How well do first-principles methods describe C10H20MgO12 (P-1)?

### Volume
| source | value | notes |
|---|---|---|
| rVV10 | 8.524 Å³/atom | calculated |
| PET-OMat-S+D3(BJ) (machine-learned potential) | 8.57 Å³/atom | calculated |
| r2SCAN+D3(BJ) | 8.337 Å³/atom | calculated |
| r2SCAN+rVV10 | 8.26 Å³/atom | calculated |
| HSE06+D3(BJ) | 8.533 Å³/atom | calculated |
| measured | 8.84 Å³/atom | 296 K, diffraction |